Q: What does PBEsol give for Co1 Ge4 Ni3 (R3)?
A: The volume is 12.4 Å³ per atom.

Q: What does PET-OMat-S (machine-learned potential) give for Hf6AlSiC4 (P-6m2)?
A: The volume is 15.0 Å³ per atom.

Task: estimate the SCAN result for wurtzite MgO (P63mc) (+1.5% biaxial strain in the (11-20) plane).
Answer: volume 11.8 Å³ per atom
In the lab, unstrained MgO (Fm-3m) shows a volume of 9.34 Å³/atom (300 K, diffraction).

Task: estimate the vdW-DF-cx result for ordered CsCl0.6Br0.4 (Cmmm).
Answer: volume 35.5 Å³ per atom